Calculated properties

According to SCAN, Sn2SiGe3 (Cm, No. 8) has a calculated band gap of 0.00 eV. At the HSE06@PBE level, LaYGa2O6 (R32, No. 155) (at p = 10 GPa) shows a calculated E_g^dir of 5.729 eV. At the EAM (force field) level, CoNi2Pd2 (R3m) shows a bulk modulus B of 157 GPa. According to PET-OMat-S (machine-learned potential), NiO (R-3m) (+2% biaxial strain in the (0001) plane) has an atomic volume of 9.6 Å³/atom. Measurements on unstrained NiO (Fm-3m) find a volume of 9.08 Å³/atom (diffraction). According to GGA-PBEsol, cubic PbHfO3 (Pm-3m) has an electron band mass of 0.26 m_e. According to RPBE, Cd8S7Se (P3m1) (remark: doubtful: it includes the strain energy of another functional's geometry) has a formation energy of -0.53 eV/atom. At the GGA-PBE level, a sheet of BiSbSe3 (+1% uniaxial strain along a shortest lattice vector) shows an ionization potential of 5.70 eV. At the PBE0 level, wurtzite CdTe shows a calculated E_g^dir of 2.154 eV. Experimentally, CdTe (P63mc) has a band gap of 1.47 eV (film, UV-Vis absorption). According to r²SCAN, TaWC2 (Pmm2, No. 25) has a cell parameter a of 2.857 Å, a lattice parameter b of 2.979 Å, a c of 5.160 Å, a density ρ of 14.70 g cm⁻³, an average nearest-neighbour interatomic distance of 2.216 Å and a shortest bond length from C to its first coordination sphere of 2.195 Å. According to RPBE, B4PN3 (P-43m, No. 215) has an atomic volume of 7.5 Å³/atom. According to GGA-PBE, InGa3Al2P6 (Cm, No. 8) (+1.6% (100) biaxial strain) has a distance from Al to its farthest first-shell neighbor of 2.437 Å and a strain along the (100) plane normal of -0.734 %. At the GGA-PBE level, AlBN2 (P3m1, No. 156) (-3% (0001) biaxial strain) shows a strain along the (0001) plane normal of 0.845 %. According to HSEsol, InAlS3 (Cm, No. 8) has a calculated band gap of 1.82 eV. According to rigid-ion Morse (force field), SrTiO3 (Imma, No. 74) ([100] axis strained uniaxially by -1.5%) (remark: doubtful) has an atomic volume of 12.0 Å³/atom. In experiments on unstrained SrTiO3 (Pm-3m), the volume is 11.91 Å³/atom (diffraction). According to PET-OMat-S (machine-learned potential), CuSbTe2 (R-3m, No. 166) has an atomic volume of 26.0 Å³/atom. At the PET-OMAD-S (machine-learned potential) level, zinc-blende SiGe (F-43m) (-0.75% biaxial strain in the (001) plane) shows an elastic strain energy of 0.972 meV per atom and a mean biaxial stress (tension positive) of -0.979 GPa. According to GGA-PBE, InAlO3 (R3c, No. 161) (at the lattice parameters of BiAlO3) has an orientationally averaged effective hole mass (harmonic average) of 2.829 m_e. According to r2SCAN+D3(BJ), ZrCl4 (P2/c) has an atomic volume of 27.4 Å³/atom. In the lab, it shows a volume of 27.82 Å³/atom (diffraction). At the optB88-vdW level, TiNb3Al2C2 (P-3m1, No. 164) (-2% (0001) biaxial strain) shows a calculated band gap of 0.00 eV. At the PBE+U level, Cs2LiVO4 (Cmc2_1, No. 36) shows an atomic volume of 20.0 Å³/atom. In the lab, it shows a volume of 19.02 Å³/atom (diffraction). According to DFT-LDA, AgCNS (P6_3mc, No. 186) has a formation energy of 0.26 eV/atom. In experiments on AgCNS (thiocyanate, C2/c), the formation enthalpy is 21 kcal/mol (298 K). At the AM05 level, ordered GaP0.8As0.2 (R3m, No. 160) shows an electron band mass of 0.19 m_e. At the GFN1-xTB (tight binding) level, HfGeSi4N8 (I-4, No. 82) ([001] axis strained uniaxially by +0.5%) shows an atomic volume of 11.3 Å³/atom. According to GGA-PBEsol, GaY3N4 (P3m1, No. 156) (remark: without LO-TO splitting) has a highest phonon wavenumber at q = 0 (without LO–TO splitting) of 586 cm⁻¹. At the PBE+D3(BJ) level, AgBiS2 (R-3m, No. 166) shows a formation energy of -0.36 eV/atom. When AgBiS2 (phase not stated) is measured, the formation enthalpy is -118.6 kJ/mol, or -0.3073 eV/atom (298 K, EMF). At the r2SCAN+D4 level, AuTlSe2 (I-4m2, No. 119) shows a formation energy of -0.01 eV/atom. At the SCAN level, ordered Hf0.5Zr0.5O2 (Pc, No. 7) ([010] axis strained uniaxially by +0.8%) shows an orientationally averaged effective hole mass (harmonic average) of 1.998 m_e. At the GGA-PBE level, a two-dimensional crystal of MnBr2 (at the lattice parameters of MnCl2) shows an ionization potential of 5.75 eV. At the GGA-PBEsol level, CsRbCuInCl6 (F-43m, No. 216) shows a density ρ of 3.985 g cm⁻³, an average nearest-neighbour interatomic distance of 2.697 Å, a cell parameter a of 10.05 Å and an average Cu-site bond length (6 nearest neighbors) of 2.473 Å. At the WC level, a two-dimensional crystal of Bi2Te2Se (+2% equibiaxial in-plane strain) (remark: doubtful) shows a CBM depth below vacuum of 5.58 eV. According to GGA-PBE, Pd5Hg (P3m1, No. 156) (at the lattice parameters of Ag5Hg) (remark: doubtful) has a DOS within ~0.4 eV of E_F of 1.396 states/eV per atom. According to PET-OMat-S (machine-learned potential), ordered W0.5Mo0.5N (P-3m1, No. 164) (+0.75% [1-100]/[0001] shear strain) has an elastic strain energy of 0.603 meV per atom and a shear stress τ of 2.245 GPa.